TaRhTe4, 2D sheet by PBEsol (remark: doubtful) -> N(E) within ~0.2 eV of EF 0.156 states/eV per atom
GeVCSn (P-4m2), on the lattice of GeSiCSn by PBE -> N(E) within ~0.2 eV of EF 0.657 states/eV per atom, spin polarisation of the electronic states near the Fermi level -12.90 %, largest single-site spin moment (m_max) 0.324 μB
Fe3PtNi2 (P4/mmm), on the lattice of Fe3PtPd2 by PBE -> N(E) within ~0.2 eV of EF 0.824 states/eV per atom, spin polarisation of the electronic states near the Fermi level -57.63 %, largest single-site spin moment (m_max) 2.932 μB
Hf3TiSe4Te4, 2D sheet by LDA -> N(E) within ~0.2 eV of EF 0.281 states/eV per atom
Fe3PtPd (P4mm) by r2SCAN -> N(E) within ~0.2 eV of EF 0.547 states/eV per atom, spin polarisation of the electronic states near the Fermi level -57.96 %, largest single-site spin moment (m_max) 3.331 μB
Pb2SiC (Cm) by PBE -> N(E) within ~0.2 eV of EF 0.373 states/eV per atom
K2WCl6 (Fm-3m) by MS2 -> N(E) within ~0.2 eV of EF 1.178 states/eV per atom
fcc Ni, -1.5% biaxial strain in the (111) plane, other dimensions held by PBE -> N(E) within ~0.2 eV of EF 1.532 states/eV per atom, Fermi-surface average of vF 3.010 10⁵ m/s, spin polarisation of the electronic states near the Fermi level -78.46 %, largest single-site spin moment (m_max) 0.657 μB, strain energy 7.293 meV/atom, average in-plane normal stress (+ tensile, − compressive) -7.803 GPa; vs experiment: unstrained Ni (Fm-3m): ordered moment 0.62 μB (for Ni, neutron scattering)
La2BiAlO6 (P4/mmm) by LDA (remark: doubtful) -> N(E) within ~0.2 eV of EF 0.152 states/eV per atom
Li3Ag3Sn2 (R3m), -0.5% uniaxial strain along [1-100] by rSCAN -> N(E) within ~0.2 eV of EF 0.242 states/eV per atom
SrCa (R-3m) by PBE -> N(E) within ~0.2 eV of EF 1.282 states/eV per atom, Fermi-surface average of vF 2.872 10⁵ m/s
ZrCrN2 (P-6m2) by PBEsol (remark: not the ground state) -> N(E) within ~0.2 eV of EF 0.575 states/eV per atom, Fermi-surface average of vF 3.562 10⁵ m/s, spin polarisation of the electronic states near the Fermi level 25.74 %, largest single-site spin moment (m_max) 2.547 μB